When Ti2CS (P63/mmc) is measured, a = 3.21, c = 11.2 Å (hexagonal). hexagonal Ti2CS [P63/mmc] was studied in OFR2, where its unit-cell edge length a equals 3.188 angstrom and its cell parameter along the c axis equals 11.192 angstrom.

In the lab, ScN (Fm-3m) shows a = 4.5 Å (rock salt). Within BLYP, cubic scandium mononitride is found to have a unit-cell edge length a of 4.552 angstrom.

When Mg2Si (Fm-3m) is measured, a = 6.338 Å (300 K). Within r²SCAN+D3, β-dimagnesium silicide is found to have a unit-cell edge length a of 6.298 angstrom.

As measured, In2HgTe4 (I-42m) has a = 6.186, c = 12.37 Å (defect stannite). tetragonal In2HgTe4 [I-42m] was studied in r²SCAN+D4, where its unit-cell edge length a equals 6.234 angstrom and its cell parameter along the c axis equals 12.729 angstrom.

As measured, Na2Ga2GeS6 (Fdd2) has a = 12.405, b = 22.73, c = 7.274 Å (single crystal, 293 K, single-crystal X-ray diffraction, on the paper's own axes). Na2Ga2GeS6 [Fdd2] was studied in MS2, where its unit-cell edge length a equals 12.571 angstrom, its b lattice parameter equals 22.616 angstrom and its cell parameter along the c axis equals 7.324 angstrom.

In experiments on Fe2CoSi (F-43m), a = 5.64 Å (polycrystal, 295 K, powder X-ray diffraction). Within r²SCAN+rVV10, inverse Heusler Fe2CoSi [F-43m] is found to have a unit-cell edge length a of 5.551 angstrom.

In the lab, V3Ga (Pm-3n) shows a = 4.817 Å (A15). Within r²SCAN+D4, A15 V3Ga [Pm-3n] is found to have a unit-cell edge length a of 4.800 angstrom.

Measurements on LaN (Fm-3m) find a = 5.286 Å (rock salt). Within revTPSS, rock-salt LaN [Fm-3m] is found to have a unit-cell edge length a of 5.294 angstrom.

In the lab, Sc (P63/mmc) shows a = 3.31, c = 5.28 Å (hexagonal). Within vdW-DF2, alpha-scandium is found to have a unit-cell edge length a of 3.337 angstrom and a cell parameter along the c axis of 5.177 angstrom.

Experiment gives Ta2Ba3Se9 (P21/c) a = 7.358, b = 12.374, c = 17.593 Å (monoclinic Ba3TM2Se9 type, 273 K, single-crystal XRD, on the paper's own axes). monoclinic Ta2Ba3Se9 [P21/c] was studied in B3LYP (remark: it relaxed far from the starting structure), where its unit-cell edge length a equals 7.784 angstrom, its b lattice parameter equals 13.084 angstrom, its cell parameter along the c axis equals 18.453 angstrom and its angle between the a and c axes equals 90.09 °.

As measured, Au2LaGe2 (I4/mmm) has a = 4.422, c = 10.45 Å (ThCr2Si2-type tetragonal, 300 K, powder XRD). tetragonal Au2LaGe2 [I4/mmm] was studied in vdW-DF-cx, where its unit-cell edge length a equals 4.427 angstrom and its cell parameter along the c axis equals 10.438 angstrom.

In experiments on ZnLi2Ge (F-43m), a = 6.123 Å (cubic, single crystal, 298 K, single-crystal X-ray diffraction). cubic ZnLi2Ge [F-43m] was studied in vdW-DF-cx, where its unit-cell edge length a equals 6.113 angstrom.

Experiment gives Pr2O3 (P-3m1) a = 3.85, c = 6 Å (powder X-ray diffraction). A-type Pr2O3 [P-3m1] was studied in r2SCAN meta-GGA, where its unit-cell edge length a equals 3.895 angstrom and its cell parameter along the c axis equals 6.087 angstrom.

In the lab, Ba3Er2P4S16 (Pbcn) shows a = 19.078, b = 10.241, c = 12.568 Å (293 K, diffraction, on the paper's own axes). Within AM05, Ba3Er2P4S16 [Pbcn] is found to have a unit-cell edge length a of 19.112 angstrom, a b lattice parameter of 10.280 angstrom and a cell parameter along the c axis of 12.568 angstrom.

As measured, CeAl2 (Fd-3m) has a = 8.064 Å (C15 Cu2Mg type). CeAl2 [Fd-3m] was studied in r²SCAN+D3, where its unit-cell edge length a equals 7.932 angstrom.

In experiments on Bi2MnTe4 (R-3m), a = 4.334, c = 40.91 Å (diffraction). Within rVV10, rhombohedral manganese bismuth telluride (Bi2MnTe4) [R-3m] is found to have a unit-cell edge length a of 4.393 angstrom and a cell parameter along the c axis of 41.462 angstrom.